DFT results

We ran PET-OMAD-S (machine-learned potential) on Cu3AsP2Cl2 (Fmm2) and found that its atomic volume is 19 A^3/atom.
We ran PBE+D3(BJ) on TaMo3S8 (Pmm2) and found that its atomic volume is 18 A^3/atom.
We ran MACE-MPA-0 (machine-learned potential) on tetragonal WSi2 (I4/mmm) and found that its atomic volume is 14 A^3/atom. As measured, it has a volume of 13.48 Å³/atom (diffraction).
When Al4Se3S (P3m1) is calculated with PET-OMat-S+D3(BJ) (machine-learned potential), the atomic volume is 24 A^3/atom.